According to HSE06 hybrid DFT, Ca5Al2Sb6 (#55) (temperature: 300) has a κL,c (300 K, BTE, HSE06) of 2.43 W/mK. In the lab, it shows a thermal conductivity of 1.5 W/(m K) (polycrystal, 305 K, less the electrons' part). According to r2SCAN+U, CuMnVO4 (#63) has a site magnetic moment (max.) of 4.20 μB, a saturation magnetic polarisation Js of 0.00 T and a magnetic energy difference ΔE = E_other − EFM (lowest-energy other order) of -7 meV per magnetic atom. At the r2SCAN+rVV10 level, RbIn2Sn2 (I4/mmm) shows a magnetic moment of 0.00 μB per atom. According to r2SCAN+U+rVV10, the MoCl3 (10-10) surface (#193) has a surface formation energy of 0.11 J m⁻². At the r2SCAN meta-GGA level, cubic perovskite SrCoO3 (Pm-3m) shows a mean atomic volume of 11.0 Å³/atom. In the lab, it shows a volume of 11.23 Å³/atom (diffraction). According to DFT (PBEsol), the (101) surface of Pt2Si (I4/mmm) has an electron work function of 5.01 eV. Experimentally, Pt2Si (I4/mmm) has a work function of 5.6 eV. At the r2SCAN meta-GGA level, the ZrTa2C2 (01-18) surface (#166) shows an electron work function of 3.53 eV. According to HSE06 with spin-orbit coupling where it matters, averaged at 300 K, over all directions, Zn3BeTe4 (#121) has an average effective mass of holes with the HSE06 hybrid functional of 0.46 m0. According to r2SCAN meta-GGA, Mn2ZnN (Cmcm) has a shear modulus G of 86 GPa and an elastic modulus of 202 GPa. According to r2SCAN meta-GGA, KBaGa (#164) has a bulk modulus of 10 GPa. According to Ziman's formula (on r2SCAN's electron-phonon coupling, with PBEsol's spin-orbit correction), Ba2PdSn3 (#191) (spin-orbit: if heavy) has a (1/ρ)(dρ/dT) of the phonon-limited resistivity at 300 K in r2SCAN with any SOC correction of 0.341 % per K. According to G₀W₀@r2SCAN (with r2SCAN's spin-orbit coupling added), AgIn2PSe2 (#119) has a calculated direct bandgap Eg,dir (G0W0 with SOC) of 0.77 eV and a calculated minimum direct gap minus fundamental gap from G0W0 with spin-orbit coupling of 0.00 eV. According to r2SCAN+U, Li2Cu5Si4O14 (#2) has a shear modulus G of 53 GPa and an elastic modulus of 131 GPa. According to r2SCAN meta-GGA, the (102) surface of LiCa3Ni (Pnma) (no spin) has a surface formation energy of 0.45 J m⁻². At the HSE06 hybrid DFT level, Ag2HgSnTe4 (#121) shows a calculated Eg^dir of 0.25 eV. According to r2SCAN+rVV10, ZnSnAsP (#24) has a magnetic moment of 0.00 μB per atom. According to Meep, on r2SCAN, Ti6VO12 (#148) has a wire-grid extinction ratio (ER) at λ = 193 nm of 35.3 dB and a pass-axis transmittance of the wire grid at 193 nm of 23 %. According to r2SCAN meta-GGA, the Ca3GeO (1 0 0) surface (#62) has a surface formation energy of 0.83 J m⁻². At the r2SCAN+rVV10 level, HfTe3 (#11) shows a bulk modulus of 36 GPa. Measurements on it find a bulk modulus of 45.3 GPa (295 K, high-pressure synchrotron powder diffraction). According to r2SCAN, Reuss's bound at 300 K, ScTi3N4 (#65) has a r2SCAN-calculated K_Reuss at 300 K of 262.1 GPa. According to anisotropic Eliashberg theory in r2SCAN, ZrTa2C3 (#71) has a Tc (anisotropic Eliashberg, r2SCAN) of 6.6 K. According to r2SCAN meta-GGA, the (001) surface of Tl2In (Cmmm) (another cut) (remark: perhaps lowered by a distortion) has a surface formation energy of 0.38 J m⁻². At the DFT (PBEsol) level, B20 NiSi (P213) shows a bulk modulus of 201 GPa. When it is measured, the bulk modulus is 161 GPa (powder, diamond anvil cell XRD at room temperature). At the PBE0, of the electrons alone, at long wavelengths level, Zr3GeO8 (#121) shows a birefringence magnitude of 0.074 and a refr. index of 2.113. At the r2SCAN meta-GGA level, Er2SnC (#51) (no spin) shows a formation energy of -0.72 eV per atom. According to HSE06 hybrid DFT, La3ZnCrS7 (#173) has a calculated bandgap energy of 2.01 eV. At the AMSET without the carriers' screening of phonons (r2SCAN's bands fitted to HSE06's, with spin-orbit coupling) level, Na2CdSnS4 (#82) shows a μn at 900 K from AMSET of 12 cm²/(V s), a (S²σ)_max (n-type, T = 900 K, AMSET) of 2.4 μW/(cm K²), a thermoelectric power from AMSET for 10¹⁹ electrons/cm³ at 900 K of -297 μV K⁻¹, a zT_max (n-type, 900 K, assumed κ_lat) of 0.19, a second-best-axis μn at 900 K computed with AMSET of 12 cm²/(V s) and a polar optical phonon scattering rate of electrons in the pure crystal at 900 K of 357.5 per ps. At the Boltzmann equation in r2SCAN level, CuIn3P2S2 (#115) shows a wave-like tunneling fraction of the lattice thermal conductivity at 300 K from the Boltzmann transport equation with r2SCAN of 1.21 %, a ratio of the largest to the smallest principal lattice thermal conductivity at 300 K calculated with r2SCAN of 1.28, a lattice thermal conductivity along the least conductive direction at 300 K (r2SCAN) of 6.40 W/mK, a mode-averaged phonon linewidth normalized by frequency at 300 K with the r2SCAN meta-GGA of 1.7 % and a direction-averaged lattice contribution to the thermal conductivity at 300 K from Boltzmann transport theory at the r2SCAN level of 7.60 W/mK. At the HSE06+D3 level, ErSCl (#59) shows a mean atomic volume of 24.9 Å³/atom. At the r2SCAN+rVV10 level, CsLaCdTe3 (#63) shows a calculated Eg^dir of 2.11 eV. According to r2SCAN meta-GGA, Mg3Ru2 (#213) has a formation energy of -0.14 eV per atom. At the PBE0 level, CsAsF4 (#4) (remark: without LO-TO splitting) shows a highest phonon wavenumber at q = 0 (without LO–TO splitting) of 664 cm-1.